C12H12Cl4N2Pd (P-1): calculated and measured properties

Volume: calculated: r2SCAN+rVV10 11.26 Å³/atom; PET-OMat-S+D3(BJ) (machine-learned potential) 11.36 Å³/atom; rVV10 11.48 Å³/atom; r2SCAN+D3(BJ) 11.38 Å³/atom | lab: 11.74 Å³/atom (193 K, diffraction)